How well do first-principles methods describe L12 LaSn3?

Young's modulus: calculated: PET-MAD-S 1.6 (machine-learned potential) 54.06 GPa; PBE 69.85 GPa; r2SCAN 73 GPa; rev-vdW-DF2 60.73 GPa; PBEsol 83.99 GPa; PET-OMAD-S (machine-learned potential) 45.28 GPa; PBE+D3 71.92 GPa; LDA 89.12 GPa; r2SCAN+rVV10 78 GPa; PET-OMat-S (machine-learned potential) 76.54 GPa; MACE-MPA-0 (machine-learned potential) 59.32 GPa | experiment: 64 GPa (nanoindentation)
Debye temperature: calculated: MACE-MPA-0 (machine-learned potential) 192.3 K; PET-MAD-S 1.6 (machine-learned potential) 182.8 K; PBE 210.3 K; PBE+D3 212.8 K; LDA 234.7 K; PET-OMAD-S (machine-learned potential) 164.4 K; r2SCAN 218.6 K; PBEsol 228.8 K; PET-OMat-S (machine-learned potential) 221.7 K; rev-vdW-DF2 196.2 K | experiment: 205 K (calorimetric, experimental value quoted from Bucher et al.)
Volume: calculated: RPBE 28.63 Å³/atom; PBEsol+D3 25.78 Å³/atom; LDA 25.8 Å³/atom; r2SCAN 27.63 Å³/atom; PBE+SOC 27.9 Å³/atom; PET-OMAD-S (machine-learned potential) 26.6 Å³/atom; SCAN 27.37 Å³/atom; revPBE 29.13 Å³/atom; PBEsol 26.48 Å³/atom; PBE 27.9 Å³/atom; SevenNet-l3i5 (machine-learned potential) 27.87 Å³/atom; HSE06 27.46 Å³/atom; r2SCAN+rVV10 27.2 Å³/atom; HSE12s 27.54 Å³/atom | experiment: 27.34 Å³/atom (diffraction); 27.17 Å³/atom (diffraction)
Bulk modulus: calculated: rev-vdW-DF2 52.41 GPa; PET-OMat-S (machine-learned potential) 53.04 GPa; PET-MAD-S 1.6 (machine-learned potential) 47.86 GPa; r2SCAN 59 GPa; MACE-MPA-0 (machine-learned potential) 51.63 GPa; PET-OMAD-S (machine-learned potential) 58.49 GPa; PBEsol 63.55 GPa; PBE+D3 57.68 GPa; r2SCAN+rVV10 62 GPa; PBE 54.18 GPa; LDA 68.55 GPa | experiment: 51.5 GPa (295 K, from elastic constants of the neutron phonon dispersion)
Thermal expansion at 300 K: calculated: r2SCAN, quasi-harmonic to first order 20.1 10⁻⁶/K; PET-OMAD-S (machine-learned potential) 16.23 10⁻⁶/K; PBEsol, fully quasi-harmonic 19.5 10⁻⁶/K; r2SCAN 23.5 10⁻⁶/K; PBEsol 16.88 10⁻⁶/K; PBEsol, quasi-harmonic to first order 17.3 10⁻⁶/K | experiment: 18.8 10⁻⁶/K (293 K)
C11: calculated: MACE-MPA-0 (machine-learned potential) 71.27 GPa; PET-OMAD-S (machine-learned potential) 67.58 GPa; rev-vdW-DF2 72.13 GPa; PBEsol 93.9 GPa; PET-OMat-S (machine-learned potential) 87.62 GPa; r2SCAN 86.86 GPa; LDA 100.8 GPa; PBE+D3 83.26 GPa; PET-MAD-S 1.6 (machine-learned potential) 68.63 GPa; PBE 79.26 GPa | experiment: 70.5 GPa (295 K, inelastic neutron scattering)
Formation energy: calculated: MACE-MPA-0 (machine-learned potential) -0.586 eV/atom; PET-OMat-S (machine-learned potential) -0.581 eV/atom; PBEsol+D3 -0.67 eV/atom; PET-OMAD-S (machine-learned potential) -0.583 eV/atom; revPBE -0.498 eV/atom; rev-vdW-DF2 -0.549 eV/atom; PBE -0.57 eV/atom; WC -0.641 eV/atom; LDA -0.653 eV/atom; r2SCAN -0.558 eV/atom; r2SCAN+rVV10 -0.612 eV/atom; SevenNet-l3i5 (machine-learned potential) -0.58 eV/atom; PET-MAD-S 1.6 (machine-learned potential) -0.592 eV/atom; PBEsol -0.654 eV/atom | experiment: -253.6 kJ/mol, or -0.6571 eV/atom (formation enthalpy); -60.25 kcal/mol, or -0.6532 eV/atom (formation enthalpy, AuCu3 type, 298 K, DTA); -243 kJ/mol, or -0.629 eV per atom (formation enthalpy, give or take 0.021, by direct calorimetry); -242.8 kJ/mol, or -0.6291 eV/atom (formation enthalpy, powder, direct calorimetry)
Resistivity at 300 K: calculated: PBEsol 19.3 μΩ cm; PBEsol + spin-orbit coupling 22 μΩ cm; r2SCAN 26.55 μΩ cm | experiment: 19.5 μΩ cm (AuCu3 type, single crystal, 300 K, four-probe dc)
Band gap: calculated: LDA 0.00 eV; PBE 0.00 eV; WC 0.00 eV; HSE06 0.00 eV; AM05 0.00 eV; TPSS 0.00 eV; PBEsol+D3 0.00 eV; RPBE 0.00 eV; MS1 0.00 eV; r2SCAN 0.00 eV; PBEsol 0.00 eV; vdW-DF 0.00 eV; r2SCAN+rVV10 0.00 eV; PBEsol+SOC 0.00 eV | experiment: 0 eV (a metal, no gap)
Lattice constant a: calculated: PBE 4.815 Å; r2SCAN 4.799 Å; PBEsol 4.731 Å | experiment: 4.768 Å (powder, 293 K, X-ray diffraction)